First-principles data

We ran HSE06 on rhombohedral Mg3Nb2O8 (R-3m) and found that its calculated smallest valence-to-conduction band separation at the same k-point is 6.16 eV and its bandgap calculated with spin–orbit coupling (SOC) is 6.07 eV. We ran HSE06 on Y2ScGa3O9 (P63cm) and found that its calculated smallest valence-to-conduction band separation at the same k-point is 4.84 eV, its bandgap calculated with spin–orbit coupling (SOC) is 4.78 eV, its ρ is 5.42 g/cm³ and its energy relative to the most stable decomposition products is 49 meV per atom. Experimentally, TiSn2O4 (P42/mbc) has an optical gap of 1.5 eV (roughly, the onset of the photovoltage, at an unstated temperature, by surface photovoltage spectroscopy, on a powder). We ran HSE06 on tetragonal TiSn2O4 (P42/mbc) and found that its calculated smallest valence-to-conduction band separation at the same k-point is 2.09 eV, its ρ is 5.38 g/cm³ and its energy relative to the most stable decomposition products is 34 meV per atom. When monoclinic SrGa4O7 (C2/c) is calculated with HSE06, the calculated smallest valence-to-conduction band separation at the same k-point is 4.35 eV, the bandgap calculated with spin–orbit coupling (SOC) is 4.35 eV, the ρ is 4.63 g/cm³ and the energy relative to the most stable decomposition products is -17 meV per atom. We ran HSE06+D3 on orthorhombic Hg2CdSe2S (Cmc21) and found that its calculated smallest valence-to-conduction band separation at the same k-point is 0.67 eV, its bandgap calculated with spin–orbit coupling (SOC) is 0.59 eV, its ρ is 7.24 g/cm³ and its energy relative to the most stable decomposition products is 23 meV per atom. When orthorhombic Ca2ZrO4 (Pbam) is calculated with HSE06, the calculated smallest valence-to-conduction band separation at the same k-point is 5.47 eV and the bandgap calculated with spin–orbit coupling (SOC) is 5.47 eV. We ran r²SCANh on ZrCoBi (F-43m) and found that its calculated smallest valence-to-conduction band separation at the same k-point is 2.46 eV, its bandgap calculated with spin–orbit coupling (SOC) is 1.51 eV, its ρ is 10.21 g/cm³ and its energy relative to the most stable decomposition products is -34 meV per atom. When trigonal ZrMo2O8 (P-31c) is calculated with HSE06, the calculated smallest valence-to-conduction band separation at the same k-point is 4.58 eV and the bandgap calculated with spin–orbit coupling (SOC) is 4.46 eV. When Al3BC3 (P63/mmc) is calculated with HSE06, the calculated smallest valence-to-conduction band separation at the same k-point is 3.23 eV. We ran HSE06+D3 on trigonal Sr2SeBr2 (P-3m1) and found that its calculated smallest valence-to-conduction band separation at the same k-point is 4.76 eV, its bandgap calculated with spin–orbit coupling (SOC) is 4.17 eV, its ρ is 4.24 g/cm³ and its energy relative to the most stable decomposition products is 46 meV per atom. When monoclinic BaZnB2O5 (C2) is calculated with HSE06, the calculated smallest valence-to-conduction band separation at the same k-point is 5.87 eV, the bandgap calculated with spin–orbit coupling (SOC) is 5.38 eV, the ρ is 4.20 g/cm³ and the energy relative to the most stable decomposition products is 3 meV per atom. When orthorhombic Na3Ca2BiO6 (Fddd) is calculated with HSE06, the calculated smallest valence-to-conduction band separation at the same k-point is 3.34 eV and the bandgap calculated with spin–orbit coupling (SOC) is 3.36 eV. We ran HSE06 on NaGeSbO5 (C2/c) and found that its calculated smallest valence-to-conduction band separation at the same k-point is 4.16 eV, its ρ is 4.97 g/cm³ and its energy relative to the most stable decomposition products is -23 meV per atom. When rhombohedral Ba2MgB6O12 (R-3) is calculated with HSE06, the calculated smallest valence-to-conduction band separation at the same k-point is 7.55 eV. When Sc2Te3 (Fddd) is calculated with HSE06, the calculated smallest valence-to-conduction band separation at the same k-point is 0.70 eV and the bandgap calculated with spin–orbit coupling (SOC) is 0.36 eV. When orthorhombic TiSn2S4 (Pbam) is calculated with HSE06, the calculated smallest valence-to-conduction band separation at the same k-point is 0.77 eV and the bandgap calculated with spin–orbit coupling (SOC) is 0.71 eV.